DFT results

* wolframite indium orthoniobate: HSE06 unit cell dimension a 4.846 Å, lattice parameter b 5.790 Å, c-axis lattice parameter 5.142 Å, ρ_calc 6.255 g/cm³, mean NN distance 1.946 Å, cell angle beta (conventional cell) 91.12 degrees [measured: a = 4.843, b = 5.771, c = 5.149 Å (powder X-ray diffraction at ambient conditions, on the paper's own axes)]
* trigonal PbMnCdF₆ [P312]: WC reciprocal of the direction-averaged inverse hole effective mass 3.491 m₀, maximum atom-resolved spin moment 4.434 Bohr magnetons, magnetocrystalline anisotropy K per atom (K > 0 for an easy axis) -0.015 meV per atom, magneto-crystalline anisotropy energy (MAE) per volume (positive values favour an easy axis) -0.145 MJ/m³, orbital magnetic moment of the most magnetic element 0.004 Bohr magnetons
* rhombohedral Ru₃Co₂Al₅ [R3̄m], at 6 GPa: PET-OMat-S (machine-learned potential) V/N 12 A^3/atom
* monoclinic Cu₂SiSe₃ [Cc], +4.5% biaxial strain in the (100) plane: r2SCAN strong-absorption edge at α = 10 × 10⁴ cm⁻¹ 1.092 eV, 589 nm reflectivity 30.07 %, real part of the complex refractive index at 589 nm 2.991, k at 589 nm 1.086, real part of the complex refractive index at 193 nm 2.223, k at 193 nm 1.870
* Pb5CdSe6 [C2/m]: HSE06 theoretical bandgap 1.2 eV
* orthorhombic MoW₂Ge [Ama2]: LAK (remark: doubtful: it includes the strain energy of another functional's geometry) ΔEf 0.1 eV/atom
* triclinic C₂₀H₁₄N₂O₈ [P1̄], at 8 GPa: HSE06+D3(BJ) (remark: doubtful: the cell isn't fully relaxed) theoretical bandgap 2.6 eV
* tetragonal YScSn₆ [P4/mmm]: PBEsol DOS near EF (about ±0.2 eV) 0.586 states/eV per atom
* tetragonal SrY₃Mg₄ [P4/mmm]: PET-OMat-S (machine-learned potential) (remark: without LO-TO splitting) highest phonon wavenumber at q = 0 (without LO–TO splitting) 207 1/cm
* orthorhombic Mn₃Fe₂Co₂ [Fmmm], at 6 GPa: WC (remark: doubtful: the result may owe much to the strain of another method's geometry) DOS near EF (about ±0.2 eV) 1.496 states/eV per atom, spin polarisation in the vicinity of the Fermi level 19.37 %, maximum atom-resolved spin moment 2.397 Bohr magnetons
* tetragonal AgCdSbS₄ [I4̄]: EV93 reciprocal of the direction-averaged inverse hole effective mass 1.179 m₀
* tetragonal Fe₄Al₃ [I4/mmm]: PET-OMat-S (machine-learned potential) C44 112.2 GPa, Poisson's ratio from the Hill-averaged bulk and shear moduli 0.273, longitudinal sound speed in the polycrystalline material 5.936 km/s, transverse wave speed cT in a polycrystalline solid 3.316 km/s, ΘD (elastic) 473.3 K